DFT results

Crystal  Space group  Case  Theory  Result  measured
tetragonal KCdSb  P4/nmm, No. 129  (001) slab  r2SCAN+rVV10  work function 2.17 eV  -
trigonal Tm2O2S  P-3m1, No. 164  -  HSE06  enthalpy of formation -3.42 eV/atom  -
Ti3GaH  Pm-3m  (211) surface  r2SCAN  surface energy σ 2.09 J m⁻²  -
monoclinic BiIn2GaS6  P2_1/m, No. 11  Ca_i defect  the study of a defect in DD-RSH-CAM (with r2SCAN+rVV10's lattice and size correction)  donor ionisation energy EC − ED calculated with DD-RSH-CAM 0.56 eV; DD-RSH-CAM energy separation between the deepest defect level and the nearer of the VBM and CBM 0.56 eV  -
cubic V2RuOs  Fm-3m, No. 225  (211) slab  r2SCAN  surface energy σ 2.89 J m⁻²  -
half-Heusler LiMgP  F-43m, No. 216  -  r2SCAN  ρ_calc 1.92 g/cm3; E_hull (compound itself excluded from the hull) -89 meV per atom; cohesive energy 3.13 eV/atom  -
orthorhombic NpI3  Cmcm, No. 63  -  r2SCAN+rVV10  atomic volume 37.8 A^3/atom  -
monoclinic Zn2Sb2O7  C2/c, No. 15  -  HSE06  computed energy gap 3.42 eV  -
orthorhombic Sr2CuGeSi2  Fmmm, No. 69  (110) slab  PBEsol  surface energy σ 1.00 J m⁻²  -
Fe13Ti7O30  P1  -  r2SCAN+U  enthalpy of formation -2.31 eV/atom  -
HfWO4  Cmmm  -  r2SCAN+rVV10  ρ_calc 9.86 g/cm3; E_hull (compound itself excluded from the hull) 205 meV per atom; cohesive energy 7.21 eV/atom; density of states at the Fermi level 0.10 per eV per atom  -
tetragonal WCr2  I4/mmm, No. 139  (213) slab, treated as non-magnetic  r2SCAN  surface energy σ 3.66 J m⁻²  -
rhombohedral CaGeSe2  R-3m, No. 166  -  r2SCAN+rVV10  ρ_calc 4.64 g/cm3; E_hull (compound itself excluded from the hull) 110 meV per atom; cohesive energy 4.10 eV/atom  -
spinel Cu2GeO4  I4_1/amd, No. 141  -  r2SCAN+rVV10  enthalpy of formation -1.22 eV/atom  -
tetragonal Ag2CdSiS4  I-42m, No. 121  -  an optimally tuned hybrid (PBE-based, with a spin-orbit correction)  excess of the minimum direct energy gap over Eg as predicted by the optimally tuned hybrid 0.14 eV  -
hexagonal LaPdPt3B  P6/mmm, No. 191  -  r2SCAN  B0 175 GPa  -
zincospiroffite (Zn2Te3O8)  -  -  HSE06  enthalpy of formation -1.17 eV/atom  formation enthalpy = -1722 kJ/mol (powder, 298.15 K, acid-solution calorimetry in 5 N HCl)
tetragonal Rh2WO6  P4_2/mnm, No. 136  C_i defect  r2SCAN  binding energy of a single interstitial C atom -2.81 eV; change in cell volume induced by one extra carbon atom 12.7 Å^3; ΔM_tot of the cell on adding one C atom 0.00 Bohr magnetons  -
orthorhombic AuGeTe  Pmn2_1, No. 31  -  r2SCAN  enthalpy of formation -0.04 eV/atom  -
K3BiO4  P-1  -  HSE06  computed smallest valence-to-conduction band separation at the same k-point 2.94 eV; computed band gap including spin-orbit coupling 2.97 eV  -
orthorhombic Lu2NiIn2Sn4  Cmmm, No. 65  (130) slab, treated as non-magnetic  PBEsol  work function 4.23 eV  -
tetragonal CuMg2InTe4  I-42m, No. 121  -  an optimally tuned hybrid (PBE-based)  tuned fraction of short-range exact exchange 34.4 %; ⟨r²⟩ − ⟨r⟩² of the Wannier function used for tuning 7.70 Å²  -
NiAs-type TiSb  -  -  r2SCAN  enthalpy of formation -0.57 eV/atom  formation enthalpy = -126.6 kJ/mol (powder, 298 K, high-temperature direct synthesis calorimetry)
triclinic ordered Hf0.875Zr0.125O2  P1, No. 1  -  r2SCAN  net magnetization 0.00 μB/atom  -